Computed values

ZrAuAl (space group F4̄3m, #216) / mTASK / calculated VBM–CBM gap 1.05 eV
CsNaLiAs (space group R3m, #160) / r²SCAN+D3(BJ) / calculated VBM–CBM gap 0.35 eV
LiBeSb (space group P6₃mc, #186) / TASK / calculated VBM–CBM gap 1.59 eV
half-Heusler NbRuSb (space group F-43m) / PBEsol / calculated VBM–CBM gap 0.32 eV
MgRhSi (space group P-62m), on the lattice of MgRhGa / HSE06 / calculated VBM–CBM gap 0.00 eV
Ge₃Si₂C (space group I4̄m2, #119), (001) plane strained biaxially by +0.5% / PBEsol+D3(BJ) / calculated VBM–CBM gap 0.00 eV
Pt2Mo-type VNi₂, (010) plane strained biaxially by -1.6% / HSE12s / calculated VBM–CBM gap 0.00 eV
Y₂Ge₂O₇ (space group C2/m, #12) / B3LYP+SOC / calculated VBM–CBM gap 6.21 eV
BaAu₂As₂ (space group P2₁/m, #11) / HSE06 / calculated VBM–CBM gap 0.00 eV
InAl3B2P6 (space group P3m1) / LDA / calculated VBM–CBM gap 0.00 eV
MgZn₃O₄ (space group P4̄m2, #115), (001) plane strained biaxially by +2% / HSE06 / calculated VBM–CBM gap 2.88 eV; vs experiment: Mg0.25Zn0.75O (alloy, wurtzite, P63mc): band gap = 3.8 eV (film, 300 K, optical absorption)
WHfSe₃Te (space group P3m1, #156) / M06-SX / calculated VBM–CBM gap 0.00 eV